Calculated properties

Within PBEsol, hafnium oxide (space group Pbcn, orthorhombic) (compare: structure) is found to have a volume V from the PBE functional revised for solids (PBEsol) of 12.15 Å³ per atom and an E$_f$ (PBEsol) of -3.524 eV/atom. Measurements on HfO2 (P21/c) find a volume of 11.53 Å³/atom (diffraction). Measurements on HfO2 (monoclinic, P21/c) find a formation enthalpy of -1117.6 kJ/mol (298 K, combustion calorimetry).